DFT results

formula; space group; experiment; theory; result
antiperovskite Ca3SnN; -; -; r²SCAN; "density 3.60 g/cm³; energy above competing phases -2 meV/atom; cohesive energy 3.81 eV/atom; states at Fermi level 0.60 per eV per atom"
Mg3O; P6_3/mmc, #194; -; PBE; formation energy -1.14 eV/atom
BaBi3; Pm-3m, #221; -; r²SCAN+rVV10; volume 33.3 Å³/atom
LiAuAs; F-43m, #216; -; r²SCAN, for the best-conducting or the mean polarisation; energy of the lowest plasmon for the best-conducting or the mean polarisation 14.48 eV
Ni3Sn-type Mg0.75Cd0.25; -; -; r²SCAN; net magnetic moment 0.00 μB/atom
hexagonal lithium tetrahydridoborate; P6_3mc, #186; -; HSE06; theoretical least direct gap 8.50 eV
ErGa2; P6/mmm, #191; -; r²SCAN, quasi-harmonic to first order; "mean linear thermal expansion at 300 K by r2SCAN 13.1 10⁻⁶/K; mean linear thermal expansion from 300 to 1000 K by r2SCAN 13.4 10⁻⁶/K; mean Grüneisen parameter at 300 K by r2SCAN 1.60; thermal pressure coefficient at 300 K by r2SCAN 3.16 MPa/K"
La4H11; I4/mmm, #139; -; r²SCAN+rVV10; "spin polarisation of the current, negative for the minority spin 0.0 %; root-mean-square Fermi velocity 2.89 10⁵ m/s; lowest plasma frequency of any direction 2.09 eV; resistivity times mean free path 33.6 10⁻¹⁶ Ω m²; resistivity times mean free path, along the best axis 31.5 10⁻¹⁶ Ω m²; resistivity times mean free path, along the worst axis 38.8 10⁻¹⁶ Ω m²"
Ba2CuPdF2; R3m, #160; -; r²SCAN; "density 5.90 g/cm³; energy above competing phases 104 meV/atom; cohesive energy 4.49 eV/atom; states at Fermi level 0.18 per eV per atom"
hafnium(IV) sulfide; P6_3mc, #186; -; r²SCAN+rVV10; volume 22.6 Å³/atom
ordered K0.5Li1.5Se; P-3m1, #164; -; r²SCAN; electronic permittivity 4.01
NaBiTi2O6; Pc; Bi0.5Na0.5TiO3 (rhombohedral perovskite, R3c): band gap = 3.07 eV (powder, UV-vis absorption); HSE06; theoretical band gap 3.74 eV
MoTe4Br; P-1, #2; -; the Wannier-Mott model (on r²SCAN's masses and permittivity); "radius of the exciton by the Wannier-Mott model 17.6 Å; binding energy of the exciton by the Wannier-Mott model 0.037 eV"
SiI2; Pnma; -; HSE06; theoretical band gap 1.74 eV
YZrS2; R-3m; -; r²SCAN; "density 5.24 g/cm³; energy above competing phases 152 meV/atom; cohesive energy 5.84 eV/atom; states at Fermi level 0.46 per eV per atom"
BaB2S4; I422, #97; -; r²SCAN; "density 3.16 g/cm³; energy above competing phases 31 meV/atom; cohesive energy 4.87 eV/atom"